Simulation summary

We ran r2SCAN on Na6CuPd2O6 (space group Immm) and found that its volume is 13.3 Å³ per atom.
We ran r2SCAN+rVV10, quasi-harmonic to first order on Cu2GaS2Br (space group I-4m2) and found that its mean linear thermal expansion at 300 K by r2SCAN is 10.0 10⁻⁶/K, its mean linear thermal expansion from 300 to 1000 K by r2SCAN is 10.8 10⁻⁶/K and its mean Grüneisen parameter at 300 K by r2SCAN is 1.12.
When HfIrPt2 (space group Cmcm) is calculated with r2SCAN, the density is 20.00 g/cm³, the cohesive energy is 7.23 eV/atom and the states at Fermi level is 0.50 per eV per atom.
When Tl2SnTe5 (space group I4/mcm) is calculated with mBJ, the computed excess of the least direct gap over the band gap in mBJ is 0.02 eV.
We ran r2SCAN+rVV10 on KCoS2 (space group C2/c) and found that its energy of formation is -0.81 eV per atom.
We ran r2SCAN on CuPa2O6 (space group Immm) and found that its energy of formation is -3.08 eV per atom.
We ran PBE on Li2TlSb (space group Fm-3m) and found that its net moment is 0.00 μB per atom.
We ran optB86b-vdW on lithium antimonate (space group R-3) and found that its density is 5.12 g/cm³ and its energy above competing phases is 23 meV/atom.
When RuIr2S4 (space group C2/m) is calculated with r2SCAN (remark: the magnetic order is undecided), the largest atomic moment is 0.20 μB, the magnetisation is 0.00 T, the size of the spin polarisation at Fermi level is 0.0 % and the lead of parallel spins over the best other order is -3.1 meV per magnetic atom.
When BaLa2ZrO6 (space group R-3) is calculated with HSE06, the computed least direct gap is 5.48 eV.
When Sm2Mg7Bi2Sb5 (space group P-3m1) is calculated with r2SCAN, the density is 5.56 g/cm³ and the states at Fermi level is 0.20 per eV per atom.
When cesium hexachlororhenate (space group Fm-3m) is calculated with r2SCAN+rVV10, the volume is 29.2 Å³ per atom. Experimentally, it has a volume of 29.96 Å³/atom (diffraction).
When Be2B3 (space group I-4) is calculated with PBE, the bulk modulus is 203 GPa.
We ran r2SCAN on lead sulfide (space group P2_1/m) and found that its volume is 56.6 Å³ per atom. Experimentally, PbS (Fm-3m) has a volume of 26.06 Å³/atom (250 K, diffraction).
When R-Nb2O5 (space group C2/m) is calculated with r2SCAN+rVV10, the bulk modulus is 167 GPa.
When BeGeN2 (space group P-3m1) is calculated with r2SCAN+rVV10, the volume is 9.6 Å³ per atom.
We ran PBE on Na13Hg5 (space group I4/m) and found that its net moment is 0.00 μB per atom.
When YFe2GaC (space group Cmcm) is calculated with r2SCAN, the net moment is 0.00 μB per atom.
When AlPO4 (space group C2/m) is calculated with r2SCAN+rVV10, the energy of formation is -2.85 eV per atom. In the lab, AlPO4 (phase not stated) shows a formation enthalpy of -1733.8 kJ/mol (single crystal, 298 K).
We ran r2SCAN+rVV10 on Tl3SbS4 (space group I-43m) and found that its density is 6.36 g/cm³, its energy above competing phases is 27 meV/atom and its cohesive energy is 3.13 eV/atom. As measured, Tl3SbS4 (P1) has a density of 6.45 g/cm³ (X-ray density, X-ray diffraction).
When LiLuSi2O6 (space group C2/c) is calculated with r2SCAN, the volume is 11.7 Å³ per atom.
We ran HSE06 on W3Se2Br12 (space group C2/m) and found that its computed least direct gap is 1.26 eV.
We ran PBE+U on CaCo(TeO3)2 (space group P2_1/c) and found that its largest atomic moment is 2.58 μB, its magnetisation is 0.00 T and its lead of parallel spins over the best other order is -15 meV per magnetic atom.
When Ba9Sr40Zn26 (space group P2/m) is calculated with r2SCAN, the volume is 41.8 Å³ per atom.